{"compound": "Hf2Ta2TeSe", "space_group": "Imma", "method": "HSE06+D3(BJ)", "calculated energy gap [eV]": 0.00}
{"compound": "monoclinic antimony trisulfide", "space_group": "P2₁/c", "system": "2D sheet, 4 monolayers", "method": "HSE06+D3", "calculated energy gap [eV]": 2.54, "measured": "bulk Sb2S3 (Pnma): band gap = 1.7 eV (0 K)"}
{"compound": "monoclinic Y₄TeSSe₄", "space_group": "Cm", "method": "PET-MAD-S 1.6 (machine-learned potential)", "v_t (polycrystal) [km/s]": 2.474, "θ_D from elastic constants [K]": 264.4}
{"compound": "tetragonal Cu₅AgP", "space_group": "P4/mmm", "method": "GGA-PBEsol", "density of states within about 0.4 eV of the Fermi energy [states/eV per atom]": 0.348}
{"compound": "rhombohedral Ni₂Co₂Ru₃", "space_group": "R3̄m", "method": "GGA-PBEsol", "cell volume per atom [Å³ per atom]": 11.8}
{"compound": "tetragonal CuPt₄", "space_group": "I4/m", "system": "(110) face, slab thickness = 12.9 Å", "method": "r2SCAN+SOC", "density of states within about 0.2 eV of the Fermi energy [states/eV per atom]": 1.225}
{"compound": "Ga₃In", "system": "(100)-cut slab, film thickness ca. 8 Å, Miller indices {110} in the underlying tetragonal lattice, Sn substitution at the outermost Ga positions", "method": "r²SCAN", "vacuum work function [eV]": 4.23}
{"compound": "rhombohedral MoSr₃O₆", "space_group": "R3̄", "system": "neutral O vacancy (site 1 of 2), 40-atom supercell, elemental reference states", "method": "AM05", "remark": "doubtful: it includes the strain energy of another functional's geometry", "E_f [eV]": 5.54}
{"compound": "CuBC4N4", "space_group": "P-43m", "system": "Re substituting for Cu, 1 in 4", "method": "SCAN+rVV10", "total magnetic moment per cell [μB]": 1.999, "largest atomic spin magnetic moment [μB]": 0.980}
{"compound": "tetragonal Li₂KSbSe₄", "space_group": "I4̄2m", "system": "(100) face, slab thickness = 3.5 Å", "method": "HSE12", "calculated smallest direct gap [eV]": 3.170}
{"compound": "Sn2TeS6", "space_group": "P-31m", "system": "sheet, 4 layers", "method": "rev-vdW-DF2", "conduction band minimum below the vacuum level [eV]": 5.19}
{"compound": "trigonal AlBaLiF₆", "space_group": "P312", "method": "PET-MAD-S 1.6 (machine-learned potential)", "cell volume per atom [Å³ per atom]": 14.0, "measured": "AlBaLiF6 (P21/c): volume = 12.84 Å³/atom (296 K, diffraction)"}
{"compound": "YTaN2", "space_group": "R-3m", "system": "(10-10) surface, 5.6 Å film", "method": "r²SCAN", "average nearest-neighbour interatomic distance [Å]": 2.058, "extent of the slab's atomic coordinates along the surface normal [Å]": 4.537, "shortest interatomic distance [Å]": 1.871}
{"compound": "low-pressure magnesium boron nitride", "system": "Lu on the Mg site (4-fold site), sublattice concentration 1/24", "method": "GGA-PBEsol", "lattice parameter a [Å]": 3.572, "unit-cell edge length c [Å]": 15.95, "average of the 4 shortest interatomic distances from the doping site [Å]": 2.187, "per-atom volume change ΔV/V_0 [%]": 1.487}
{"compound": "hexagonal SnGaZr₄N₂", "space_group": "P6̄m2", "system": "neutral Sn vacancy, calculated in a cell of 32 atoms", "method": "optB88-vdW", "density of states within about 0.4 eV of the Fermi energy [states/eV per atom]": 0.467}
{"compound": "tetragonal ZnBaS₂", "space_group": "P4₂/m", "method": "optB88-vdW", "Hill shear modulus [GPa]": 14.51, "VRH Young's modulus [GPa]": 37.72, "elastic stiffness coefficient c11 [GPa]": 47.89, "elastic stiffness coefficient c12 [GPa]": 14.90, "elastic stiffness coefficient c13 [GPa]": 25.50, "elastic stiffness coefficient c33 [GPa]": 61.54}
{"compound": "hexagonal In₃NiRh₂Mg₃", "space_group": "P6̄2m", "system": "(101̄0) face, slab thickness = 13.1 Å", "method": "r²SCAN", "surface energy σ [J/m^2]": 1.33}
{"compound": "tetragonal CdMgRb₂F₆", "space_group": "P4/mmm", "system": "Br on the F site (next to 2 Cd), sublattice concentration 1/18", "method": "HSE", "calculated largest spacing between adjacent energy levels near the Fermi level [eV]": 5.930, "calculated HOMO-LUMO gap [eV]": 5.930}
{"compound": "Ag2ZnSiTe4", "space_group": "I-42m", "system": "neutral Ag vacancy, 32-atom cell", "method": "HSE", "calculated largest spacing between adjacent energy levels near the Fermi level [eV]": 1.046, "calculated HOMO-LUMO gap [eV]": 0.000}
{"compound": "rhombohedral LaFAt₂", "space_group": "R3m", "system": "Te on the At site (site 1 of 2), sublattice concentration 1/14", "method": "SOGGA", "remark": "doubtful: differences from other cells or methods may come from unequal k-meshes, smearings or other settings", "largest atomic spin magnetic moment [μB]": 0.286}
{"compound": "ZrSSe", "space_group": "P2/m", "system": "neutral S vacancy, 24-atom cell, from the pure elements", "method": "rVV10", "E_f [eV]": 3.33}
{"compound": "cubic BiAu₇", "space_group": "Fm3̄m", "system": "neutral Au antisite on the Bi site, 32-atom supercell, Au-rich conditions", "method": "HSE", "remark": "doubtful: it includes the strain energy of another functional's geometry", "E_f [eV]": -0.12}
{"compound": "Co3NiAs3S5", "space_group": "R3", "method": "WC", "density of states within about 0.4 eV of the Fermi energy [states/eV per atom]": 0.541}
{"compound": "monoclinic ZnAuCsTe₂", "space_group": "C2/m", "system": "Hg on the Zn site, sublattice concentration 1/6", "method": "DD-r2SCANH", "calculated largest spacing between adjacent energy levels near the Fermi level [eV]": 2.279, "calculated HOMO-LUMO gap [eV]": 2.279}
{"compound": "MnRhTe", "system": "(110) film, about 11 Å thick (on the ordered crystal's own axes), with Ni for the outermost Mn", "method": "r²SCAN", "density of states within about 0.2 eV of the Fermi energy [states/eV per atom]": 0.613, "spin polarisation of the electronic states near the Fermi level [%]": 20.11, "largest atomic spin magnetic moment [μB]": 4.011}
{"compound": "rhombohedral ZnRh₂Sr", "space_group": "R3̄m", "system": "(101̄0) face, slab thickness = 7.6 Å", "method": "r2SCAN+D3(BJ)-ATM", "surface energy σ [J/m^2]": 1.56}
{"compound": "Fe4Pd2Pt3", "space_group": "Fmm2", "method": "MS1", "remark": "doubtful: the cells may differ in a second way, such as a distortion that only some of them made, so their differences needn't come from the stated change", "magnetic moment per atom [Bohr magnetons per atom]": 1.59}
{"compound": "rhombohedral BiAsSe₃", "space_group": "R3m", "system": "2D sheet, 1-layer", "method": "optB88-vdW", "ionization potential (IP) [eV]": 6.03}
{"compound": "NiCu4Ag2Zn", "space_group": "P4/mmm", "method": "r²SCAN", "cell volume per atom [Å³ per atom]": 13.1}
{"compound": "triclinic PtNi₇Ba₄P₁₂", "space_group": "P1̄", "method": "r²SCAN", "calculated energy gap [eV]": 0.00}
{"compound": "RhCoZnSn", "space_group": "F-43m", "method": "r²SCAN", "magnetic moment per atom [Bohr magnetons per atom]": 0.28}
{"compound": "trigonal ZrHf₂S₄Te₂", "space_group": "P3m1", "system": "neutral Hf antisite on the Zr site, calculated in a cell of 36 atoms", "method": "HSE06+D3(BJ)", "density of states within about 0.4 eV of the Fermi energy [states/eV per atom]": 0.148}